BaCuBiS₃ (space group P2₁/m, no. 11) / DFT (PBEsol) / volume: 24.4 Å³/atom
Mg₃Pt₃Zn₂ (space group Immm, no. 71), +1% biaxial strain in the (001) plane / DFT (r2SCAN) / volume: 15.3 Å³/atom
Sc₂FeAlC (space group P4/mmm, no. 123), at 3 GPa / r2SCAN+rVV10 / volume: 14.6 Å³/atom
Cd3Pb3Se2Te4 (space group Cm) / DFT (PBEsol) / volume: 31.8 Å³/atom
TiCo₇ (space group Fm3̄m, no. 225), -0.75% biaxial strain in the (001) plane / SevenNet-0 (machine-learned potential) / volume: 11.2 Å³/atom
Cu2InAlS2Se2 (space group P1), at 1.5 GPa / DFT (PBEsol) / volume: 20.6 Å³/atom
FeCo₈ (space group I4/mmm, no. 139), -2% uniaxial strain along [110] / DFT (PBEsol) / volume: 10.5 Å³/atom
In₄NPAs₂ (space group P3m1, no. 156) / DFT (r2SCAN) / volume: 24.4 Å³/atom
KFeO₃ (space group Pm3̄m, no. 221) / LAK / volume: 11.4 Å³/atom
HgGa₄As₄Se (space group R3m, no. 160), +2.4% uniaxial strain along [1-100] / DFT (PBEsol) / volume: 24.0 Å³/atom
C₂H₆Cd (space group P2₁/c, no. 14) / HSE06+D3 / volume: 10.9 Å³/atom; vs experiment: volume 11.16 Å³/atom (150 K, diffraction)
TaSiC₂ (space group P3m1, no. 156), +1.6% biaxial strain in the (0001) plane / DFT (PBEsol) / volume: 12.4 Å³/atom